AM05 run on LiAg2 [Fd-3m], +2% (001) biaxial strain, out-of-plane dimension fixed finished: density of states N(E) averaged over approximately EF ± 0.2 eV = 0.321 states/eV per atom
GGA-PBE run on Hf6CN5 [C2/m], +1.6% [100] uniaxial strain finished: volume = 11.9 Å³/atom
GGA-PBE run on Ca2CuFe2P4 [Ibam] finished: net magnetization = 0.00 μB per atom
PET-OMat-S (machine-learned potential) run on Sn2GeSi5 [Pm] finished: enthalpy of formation = 0.09 eV/atom
GGA-PBEsol run on KNaFeF4 [I4mm], at 6 GPa finished: volume change = -9.420 %
DFT-LDA run on Ge2SbPO [Cm], (100) plane strained biaxially by -1.5% finished: E(ε) − E(0) = 3.964 meV atom⁻¹, mean in-plane stress σ∥ (positive = tensile) = -2.083 GPa
vdW-DF-cx run on cubic diamond (C), (001) plane strained biaxially by +2.4% finished: volume = 5.9 Å³/atom [measured: unstrained C (Fd-3m): volume 5.67 Å³/atom (293 K, diffraction)]
GGA-PBE run on NaScI4, two-dimensional structure finished: ionisation energy = 6.19 eV